Calculated properties

Q: What does r2SCAN+SOC give for ZrCu6Al [P4/mmm]?
A: The volume is 13.4 Å³/atom.

Task: estimate the PET-OMAD-S (machine-learned potential) result for WNb [Cmme].
Answer: volume 16.6 Å³/atom

Q: What does HSE give for La4RuAu3 [Pmm2]?
A: The volume is 26.8 Å³/atom.

Task: estimate the r²SCAN result for FePt4PdAs [P4/mmm].
Answer: volume 15.6 Å³/atom

Q: What does r²SCAN give for Hf2TaPdSi4 [Pmm2]?
A: The volume is 16.1 Å³/atom.

As measured, unstrained SO2 (Aea2) has a volume of 18.45 Å³/atom (143 K, diffraction).
Task: estimate the HSE06+D3 result for SO2 [Aea2] (-1% strain applied along the [010] axis).
Answer: volume 18.9 Å³/atom

Q: What does PET-MAD-S 1.6 (machine-learned potential) give for GaB2P3 [Imm2]?
A: The volume is 14.1 Å³/atom.

Task: estimate the revTPSS result for Pb2Sn3O8 [C2/m].
Answer: volume 15.5 Å³/atom

Q: What does PET-MAD-S 1.6 (machine-learned potential) give for SrH2F4 [Fddd]?
A: The volume is 12.4 Å³/atom.

Task: estimate the HSE result for MgZn5STe3Se2 [Pm].
Answer: volume 26.0 Å³/atom

Task: estimate the GGA-PBEsol result for Sr2ZrO2Se2 [I4/mmm].
Answer: volume 20.0 Å³/atom

Q: What does r²SCAN give for Ta3MoCo2Cu2 [P4mm]?
A: The volume is 14.3 Å³/atom.

Q: What does GGA-PBEsol give for GaSeO [P1]?
A: The volume is 16.6 Å³/atom.

Q: What does DFT-LDA give for GaAlPAs [Pmm2] ((100) in-plane biaxial strain of +2.25%)?
A: The volume is 21.8 Å³/atom.

In experiments on C34H22S4 (C2/m) at ambient pressure, the volume is 11.16 Å³/atom (150 K, diffraction).
Q: What does CHGNet 0.3.0+D3(BJ) (machine-learned potential) give for C34H22S4 [C2/m] (at p = 1 GPa) (remark: doubtful: it relaxed to a cell whose proportions differ from the given one's by over 8%)?
A: The volume is 9.6 Å³/atom.

Q: What does r²SCAN give for Ti4SnSiC2 [P-6m2] (+0.5% strain applied along the [11-20] axis)?
A: The volume is 13.9 Å³/atom.

Q: What does GGA-PBEsol give for LuAu3As2 [C2/m]?
A: The volume is 19.6 Å³/atom.

Task: estimate the revTPSS result for Ta2CrAg [P4/mmm].
Answer: volume 16.0 Å³/atom

Q: What does r²SCAN give for CsKCu2C4 [P4/mmm] ((001) in-plane biaxial strain of +0.5%)?
A: The volume is 26.1 Å³/atom.

Task: estimate the r²SCAN result for RhNi4 [I4/mmm] (-1% biaxial strain in the (001) plane).
Answer: volume 11.2 Å³/atom

Q: What does PET-OMat-S (machine-learned potential) give for LaCoH5 [Immm] (at 4 GPa)?
A: The volume is 8.4 Å³/atom.

Q: What does r²SCAN give for L21 TaCo2Al ((001) in-plane biaxial strain of +1%)?
A: The volume is 13.1 Å³/atom.

Experimentally, ZnTe (F-43m) has a volume of 28.08 Å³/atom (diffraction).
Q: What does PBEsol+D3(BJ) give for ZnTe [P6422]?
A: The volume is 23.9 Å³/atom.

Task: estimate the GGA-PBEsol result for Fe2TlS2 [I4/mmm].
Answer: volume 16.7 Å³/atom